- SrLa4ON4 [I4/m]: HSE06+SOC undoped conductivity over relaxation time (600 K) 4.3e-05 ×10¹⁸ per Ω m s, undoped conductivity over relaxation time (900 K) 0.0056 ×10¹⁸ per Ω m s
- V6FeRu [Cmmm]: r²SCAN+SOC orbital moments (spins along a, Fe) 0.029 μB, orbital moments (spins along c, Fe) 0.028 μB, orbital moments (spins along c, Ru) 0.006 μB
- SrLaPd [C2/m]: r²SCAN field gradient Vzz (Sr) -2.65 ×10²¹ V/m², field gradient's asymmetry (Sr) 0.44, quadrupole coupling size (Sr) 19.6 MHz, highest NQR line (Sr) 3.21 MHz, field gradient Vzz (La) -3.39 ×10²¹ V/m², field gradient's asymmetry (La) 0.72
- Fr2AlF6 [Fm-3m]: r²SCAN field gradient Vzz (Fr) -3.96 ×10²¹ V/m², field gradient's asymmetry (Fr) 0.00, field gradient Vzz (Al) 0.00 ×10²¹ V/m², field gradient Vzz (F) -7.48 ×10²¹ V/m², field gradient's asymmetry (F) 0.73
- La3Y2Co2 [C2/m]: r²SCAN+SOC magnetic anisotropy constant 0.11 MJ/m³, magnetic anisotropy energy 0.067 meV per magnetic atom
- Co(OH)2 [C2/m]: r²SCAN+U+rVV10 Curie Weiss temperature 13 K
- Rb3CuHg2Cl9 [C2/m]: r²SCAN+U+rVV10 quadrupole coupling size (Hg) 151 MHz, highest NQR line (Hg) 76.0 MHz
- Fe4Co8Ga3Ge [R-3m]: r²SCAN+SOC magnetic anisotropy constant -0.058 MJ/m³, magnetic anisotropy energy -0.0056 meV per magnetic atom
- zircon-type YVO4, point defect Si_V, in the growth limit that most favours this defect: r²SCAN with HSE06 band edges (remark: further charges may be stable) formation energy with Fermi level at valence band top (charge 0) 1.44 eV, formation energy with Fermi level at valence band top (charge -1) 3.00 eV
- Ba8Pt3S [R-3m]: r²SCAN+rVV10 states at the Fermi level per eV per atom of its element (Ba 5d) 0.64, states at the Fermi level per eV per atom of its element (Pt 5d) 0.041, states at the Fermi level per eV per atom of its element (S 3p) 0.099
- Ti3O5(OH)2 [C2/m], based on the r²SCAN-rVV10 crystal structure: evGW0 calculated band gap 5.53 eV [experimental value: Ti3O5(OH)2 (layered trititanate, C2/m): band gap 3.65 eV (nanostructure, UV-vis diffuse reflectance)]
- SrZnPu2N4 [Cmcm]: r²SCAN net magnetic moment 1.00 μB per atom
- Sc6WO12 [R-3], point defect W_Sc: r²SCAN with HSE06 band edges emission width at 300 K (hole capture at charge +2) 0.66 eV
- BaIrIn5 [P4/mmm]: r²SCAN quadrupole coupling size (Ir) 31.4 MHz, highest NQR line (Ir) 15.7 MHz
- HfIr3(100)/MoN(10-10) junction: r²SCAN+rVV10 (remark: the work of separation and contact potential missed their lab checks) contact potential 0.35 eV
- SiN0.724 glass (ρ = 2.467 g/cm³): r²SCAN (remark: a learned potential made the glass) static dielectric constant 11.817